* fluorite-type germanium dioxide: optPBE-vdW volume 9.5 Å³ per atom; vs expt.: GeO2 (P42/mnm): volume 9.26 Å³/atom (diffraction)
* TaNiGa (space group P-62m), -1% biaxial strain in the (0001) plane: PET-OMat-S (machine-learned potential) volume 14.3 Å³ per atom
* V2ZrTiSi4 (space group Pm): PBEsol volume 14.5 Å³ per atom
* WPd₆Ga (space group P4/mmm): MACE-MPA-0 (machine-learned potential) volume 15.2 Å³ per atom